Cs2TeCl4I2 in I4/mmm / r²SCAN+rVV10 / mean atomic volume 35.8 A^3/atom
trigonal VZrN in P3m1 / PBEsol+DMFT / long-time d-shell moment in the paramagnet (maximum over sites) 0.262 Bohr magnetons / maximum instantaneous local moment of a d shell 1.843 Bohr magnetons / QP mass enhancement 1.294
full-Heusler SnRu2Zr, -1% biaxial strain in the (001) plane / DFT (PBEsol) / lowest optical phonon frequency at Γ (imaginary shown as negative) 187.5 cm-1
orthorhombic VAl3O4Cl4 in Fmm2 / rVV10 / Voigt–Reuss–Hill shear modulus 33.88 GPa / Young's modulus (Voigt–Reuss–Hill average) 83.22 GPa / largest single-site spin moment (m_max) 1.569 Bohr magnetons / Voigt-Reuss-Hill Poisson ratio ν_VRH 0.228
tetragonal Zn2Ag2Ca in I4/mmm / LDA+U+SOC / N(E) within ~0.2 eV of EF 0.444 states/eV per atom
tetragonal Mg4K2Cs2SbAs3 in I4mm / DFT (PBEsol) / polycrystalline longitudinal elastic wave velocity vl 3.325 km s⁻¹ / transverse sound velocity vt of the polycrystalline aggregate 1.957 km s⁻¹ / θD from elastic constants 207.7 K
rhombohedral Mo3V3Si2 in R32 / DFT (PBEsol) / enthalpy of formation -0.54 eV per atom
cubic RuLuNaH6 in F-43m / DFT (r2SCAN) (remark: without LO-TO splitting) / highest Γ-point phonon frequency 1919 cm-1
rhombohedral YInNa2I6 in R3 / DFT (PBEsol) / mean atomic volume 39.7 A^3/atom
trigonal LiRbGeF6 in P312 / hybrid DFT (HSE06) / calculated minimum vertical band gap 8.761 eV
cubic RhPdCa2 in Fm-3m, on the lattice of Ca2PdAu / DFT (r2SCAN) / N(E) within ~0.2 eV of EF 0.402 states/eV per atom / ħω_p (directional average) 5.098 eV / ρ0λ averaged over transport directions 14.71 10⁻¹⁶ Ω m²
BaSr5SSe3Te2 in Cm / hybrid DFT (HSE06) / enthalpy of formation -2.15 eV per atom
rhombohedral AlMg3Ca2 in R-3m / hybrid DFT (HSE06) / calculated band gap 0.00 eV
L21 Co2MnGe, at 10 GPa / hybrid DFT (HSE06) (remark: without LO-TO splitting) / highest Γ-point phonon frequency 305 cm-1
rhombohedral ordered Ba0.5Sr0.5Te in R-3m, +3% uniaxial strain along [11-20] / r²SCAN+D3(BJ)-ATM (remark: without LO-TO splitting) / highest Γ-point phonon frequency 133 cm-1
tetragonal SnAl2ZnN4 in I-4 / PET-OMAD-S+D3(BJ) (machine-learned potential) / mean atomic volume 11.6 A^3/atom
Cd3Hg2SSe4 in R3m / DFT (r2SCAN) (remark: without LO-TO splitting) / highest Γ-point phonon frequency 271 cm-1
tetragonal Na3Au in I4/mmm / hybrid DFT (HSE06) / mean atomic volume 24.9 A^3/atom
tetragonal Co4Mn3Ge in I4/mmm / PET-OMat-S (machine-learned potential) / K0 214 GPa
hexagonal ordered Ba0.875Sr0.125O in P-6m2 / DFT (PBEsol) / mean high-frequency relative permittivity 4.600 / lattice thermal conductivity (κxx + κyy + κzz)/3 at 300 K 2.585 W/m-K / κL (⊥ c, 300 K) 2.320 W/m-K / c-axis κ_lat at 300 K 3.116 W/m-K / mean κ_lat of the monoisotopic crystal at T = 300 K 2.589 W/m-K / isotropically averaged refractive index n(λ → ∞) 2.145
wurtzite AlP in P6_3mc, -1% biaxial strain in the (0001) plane / PBEsol on HSE06 bands + spin-orbit coupling / mean mobility of electrons over crystal directions at 300 K 260.4 cm² V⁻¹ s⁻¹ / mean μe in the strained plane at 300 K 315.2 cm² V⁻¹ s⁻¹ / electron mobility perpendicular to the strained plane at 300 K 150.9 cm² V⁻¹ s⁻¹ / direction-averaged hole drift mobility at 300 K 118.1 cm² V⁻¹ s⁻¹ / average hole mobility in the strained plane at 300 K 134.7 cm² V⁻¹ s⁻¹ / μh (300 K, perpendicular to the strained plane) 85.02 cm² V⁻¹ s⁻¹ [expt.: unstrained AlP (F-43m): electron mobility 80 cm²/(V s) (295 K, Hall mobility)]
cubic LaO2 in Fm-3m / optB88-vdW / calculated band gap 0.00 eV
tetragonal IrRu2W in P4/mmm / SevenNet-0 (machine-learned potential) / mean atomic volume 14.6 A^3/atom
hexagonal LiSrSb in P-6m2 / AM05 (remark: without LO-TO splitting) / highest Γ-point phonon frequency 384 cm-1